{"formula": "PbFe₄O₇", "sg": "C2/c", "xc": "DFT-HSE06", "volume [Å³ per atom]": 14.9}
{"formula": "Y₂HfSi", "sg": "C2/m", "xc": "DFT-r2SCAN", "volume [Å³ per atom]": 25.0}
{"formula": "BaAg₃GaSe₄", "sg": "C2/m", "xc": "DFT-r2SCAN", "volume [Å³ per atom]": 24.7}
{"formula": "B₂O₂S", "sg": "P1̄", "xc": "DFT-r2SCAN", "volume [Å³ per atom]": 14.8}
{"formula": "Ca₅LaCo₆N₆", "sg": "P2₁/m", "xc": "DFT-r2SCAN", "volume [Å³ per atom]": 15.2}
{"formula": "Cr₆Ru", "sg": "Cmmm", "xc": "DFT-r2SCAN", "volume [Å³ per atom]": 13.1}
{"formula": "WZn₃As₄", "sg": "P3m1", "xc": "r2SCAN+rVV10", "volume [Å³ per atom]": 19.6}
{"formula": "Cu3InO6", "sg": "Cmmm", "xc": "r2SCAN+U", "volume [Å³ per atom]": 10.4}
{"formula": "FeCuAsI", "sg": "P2₁/c", "xc": "r2SCAN+rVV10", "volume [Å³ per atom]": 20.4}
{"formula": "Ni₂Pd₉CdTe₂", "sg": "P4/mmm", "xc": "DFT-r2SCAN", "volume [Å³ per atom]": 16.7}
{"formula": "BaAuGaSe₃", "sg": "Fdd2", "xc": "r2SCAN+rVV10", "volume [Å³ per atom]": 27.9}
{"formula": "CoSn", "sg": "P6₃/mmc", "xc": "DFT-r2SCAN", "volume [Å³ per atom]": 17.3}
{"formula": "Cu₂Hf₂O₅", "sg": "P1̄", "xc": "DFT-r2SCAN", "volume [Å³ per atom]": 14.5}
{"formula": "SrZr₂O₅", "sg": "P2/m", "case": "no spin", "xc": "DFT-r2SCAN", "volume [Å³ per atom]": 15.1}
{"formula": "W₂Al₄Si", "sg": "C2/m", "xc": "DFT-r2SCAN", "volume [Å³ per atom]": 14.5}
{"formula": "V₁₁Fe₆B₂", "sg": "Cmmm", "xc": "DFT-r2SCAN", "volume [Å³ per atom]": 12.0}
{"formula": "SrTi3Au5", "sg": "P21/m", "xc": "DFT-r2SCAN", "volume [Å³ per atom]": 20.1}
{"formula": "Al2RuO5", "sg": "P-3m1", "xc": "DFT-r2SCAN", "volume [Å³ per atom]": 11.8}
{"formula": "PI₃", "sg": "P6₃", "xc": "DFT-r2SCAN", "volume [Å³ per atom]": 43.7}
{"formula": "Li2O", "sg": "P63/mmc", "xc": "DFT-r2SCAN", "volume [Å³ per atom]": 7.6, "experimental value": "Li2O (Fm-3m): volume 8.19 Å³/atom (diffraction)"}
{"formula": "Sr₂B", "sg": "I4/mmm", "xc": "DFT-r2SCAN", "volume [Å³ per atom]": 38.4}
{"formula": "Y₄BiO₄I", "sg": "Cmmm", "xc": "DFT-r2SCAN", "volume [Å³ per atom]": 19.8}
{"formula": "Zn₂AlAsO₆", "sg": "P3̄1m", "xc": "r2SCAN+rVV10", "volume [Å³ per atom]": 10.8}
{"formula": "Zr₂AuIn₂", "sg": "I4₁/amd", "xc": "DFT-r2SCAN", "volume [Å³ per atom]": 22.7}
{"formula": "Ta5Si4", "sg": "Pnma", "xc": "DFT-r2SCAN", "volume [Å³ per atom]": 15.5}
{"formula": "CrBi₃As", "sg": "Cc", "xc": "r2SCAN+rVV10", "volume [Å³ per atom]": 28.9}
{"formula": "LaCu₃O₆", "sg": "P2₁/m", "xc": "DFT-r2SCAN", "volume [Å³ per atom]": 12.1}
{"formula": "TlAgSe", "sg": "P2₁/m", "xc": "DFT-r2SCAN", "volume [Å³ per atom]": 25.9, "experimental value": "TlAgSe (Pnma): volume 25.11 Å³/atom (diffraction)"}
{"formula": "Al₂TiTe₅", "sg": "P6₃/mmc", "xc": "r2SCAN+rVV10", "volume [Å³ per atom]": 27.3}
{"formula": "BiIr₂O₇", "sg": "Imma", "xc": "r2SCAN+rVV10", "volume [Å³ per atom]": 12.6}
{"formula": "ZrTi₂Fe", "sg": "Cmcm", "xc": "DFT-r2SCAN", "volume [Å³ per atom]": 17.1}
{"formula": "GaAl₄N₅", "sg": "Pmmm", "xc": "DFT-r2SCAN", "volume [Å³ per atom]": 10.8}